Computed values

MgCd2S3 [P3m1], -1% biaxial strain in the (0001) plane / DFT-LDA / atomic volume 23.0 Å³ per atom
rhombohedral Pb₈S₃SeTe₄ [No. 166] / r²SCAN / atomic volume 30.9 Å³ per atom
rhombohedral Cl₃Cs [No. 166] / r2SCAN0 / atomic volume 32.0 Å³ per atom
AlCu₂Mn Heusler alloy [No. 225] / HISS / atomic volume 13.7 Å³ per atom [measured: volume 13.17 Å³/atom (diffraction)]
tetragonal GeS₂Sc₄Si [No. 119] / r2SCAN+SOC / atomic volume 19.3 Å³ per atom
BiInSb2S6 [Cm], at 8 GPa / vdW-DF3-opt1 / atomic volume 21.0 Å³ per atom
rock salt SnTe, ε_[110] = +3%, uniaxial / PET-MAD-S 1.6 (machine-learned potential) / atomic volume 32.9 Å³ per atom [measured: unstrained SnTe (Fm-3m): volume 31.55 Å³/atom (diffraction)]
trigonal Cl₆GeRbSc [No. 149] / mBEEF / atomic volume 31.7 Å³ per atom
SrPdGa3 [I4mm] / r2SCAN+rVV10 / atomic volume 20.1 Å³ per atom
anatase O₂Ti / r²SCAN / atomic volume 11.5 Å³ per atom [measured: volume 11.17 Å³/atom (diffraction)]
tetragonal GaScTa [No. 129] / GGA-PBEsol / atomic volume 18.9 Å³ per atom
PrInSe2 [Amm2] / r²SCAN / atomic volume 26.1 Å³ per atom
monoclinic HfNb₅ [No. 12], ε_[100] = -1%, uniaxial / GGA-PBEsol / atomic volume 18.1 Å³ per atom
orthorhombic NiOZr₃ [No. 63], -1% biaxial strain parallel to (001) / vdW-DF2 / atomic volume 16.9 Å³ per atom
tetragonal C₄MoTi₃ [No. 139] / r2SCAN+SOC / atomic volume 10.1 Å³ per atom
tetragonal PdSi₂Zr₂ [No. 127] / rSCAN / atomic volume 16.9 Å³ per atom
triclinic Al₄P₃Sb₂Sc [No. 1] / r²SCAN / atomic volume 24.7 Å³ per atom
monoclinic Ag₂BaS₂SeSr [No. 8] / r²SCAN / atomic volume 27.0 Å³ per atom
trigonal LiRhS₂ [No. 164] / r2SCAN+D3(BJ)-ATM / atomic volume 15.4 Å³ per atom
tetragonal Ag₃Cu [No. 139] / r2SCAN+SOC / atomic volume 15.9 Å³ per atom
trigonal Au₂BaCaP₂ [No. 164] / DFT-LDA / atomic volume 21.8 Å³ per atom
β-Sn / GGA-PBEsol / atomic volume 26.9 Å³ per atom [measured: volume 27.06 Å³/atom (298 K, diffraction)]
chalcopyrite P₂SnZn [No. 122], under an applied pressure of 3 GPa / PET-OMat-S (machine-learned potential) / atomic volume 22.2 Å³ per atom
tetragonal CaGa₃La₂ [No. 123] / r2SCAN+SOC / atomic volume 26.0 Å³ per atom